Simulation summary

Compound & Space group & Case & Method & Remark & Result & lab value \\
\hline
Ag5Sn3 & No. 12 & - & HSE03 & - & mean density of states in a window of roughly ±0.2 eV centred on EF 0.293 states/eV per atom & - \\
ordered Sn0.5Ge0.5Se2 & No. 12 & on the lattice of SnPtSe4 & revTPSS & - & mean density of states in a window of roughly ±0.2 eV centred on EF 0.290 states/eV per atom & - \\
TiNbSi4 & C2/m & +3% biaxial strain in the (001) plane, other dimensions held & PBEsol & - & mean density of states in a window of roughly ±0.4 eV centred on EF 0.454 states/eV per atom; total energy per atom referenced to zero strain 23.76 meV per atom; average in-plane stress (tensile positive) 8.517 GPa & - \\
SeTeZr & No. 12 & -1.6% uniaxial strain along [010] & rev-vdW-DF2 & - & computed bandgap 0.0 eV & - \\
CCdMnSc2 & No. 123 & - & GAM & - & mean density of states in a window of roughly ±0.4 eV centred on EF 0.589 states/eV per atom; maximum local spin moment 3.466 μB & - \\
Hf2S6Sn & No. 164 & - & rev-vdW-DF2 & - & electron band mass 0.50 mₑ & - \\
Bi3Cd2MnS6 & No. 12 & on the lattice of MnCo2Bi3S6 & PBEsol & - & average distance from each atom to its closest neighbor 2.361 angstrom; average nearest-neighbor distance at the 6-coordinate Cd site 2.486 angstrom & - \\
NbRu3 & No. 139 & -1.2% uniaxial strain along [001] & HSE06 & - & mean density of states in a window of roughly ±0.2 eV centred on EF 0.704 states/eV per atom; average Fermi velocity 6.313 10⁵ m/s & - \\
VRh & P4/mmm & +1% uniaxial strain along [100] & r2SCAN & - & c-axis length 3.606 angstrom; density 9.491 g cm⁻³; average distance from each atom to its closest neighbor 2.643 angstrom; minimum first-shell coordination distance d_min of V 2.643 angstrom; longest V bond length in the first coordination shell 2.746 angstrom; average transverse strain -0.270 % & unstrained VRh (P4/mmm): a = 2.749, c = 3.595 Å (diffraction) \\
Ba2O2S2Sn & No. 11 & - & r2SCAN & - & a-axis length 6.882 angstrom; cell length b 6.302 angstrom; c-axis length 7.991 angstrom; density 4.903 g cm⁻³; average distance from each atom to its closest neighbor 2.303 angstrom; angle β between the conventional lattice vectors a and c 106.9 ° & - \\
C10H8N6 & P21 & - & LDA & - & mh* (harmonic average over directions) 8.791 mₑ & - \\
Rb3ErV2O8 & P-3m1 & +2.4% biaxial strain in the (11-20) plane & HSE06 & not the ground state & net magnetic moment μ 0.2 μB/atom & - \\
AlGa2N2P & No. 186 & -4.5% uniaxial strain along [1-100] & M11-L & - & mean density of states in a window of roughly ±0.4 eV centred on EF 0.052 states/eV per atom & - \\
Cu3K2P2Rb & No. 166 & +0.75% uniaxial strain along [11-20] & LDA & doubtful & electron band mass 0.42 mₑ & - \\
Sr4AuHg3 & Pmm2 & - & r2SCAN+rVV10 & - & cell volume per atom 32 Å^3/atom & - \\
Hg7Se5Te2 & No. 160 & -1.5% biaxial strain in the (0001) plane & r2SCAN & - & total energy per atom referenced to zero strain 3.558 meV per atom; average in-plane stress (tensile positive) -1.182 GPa & - \\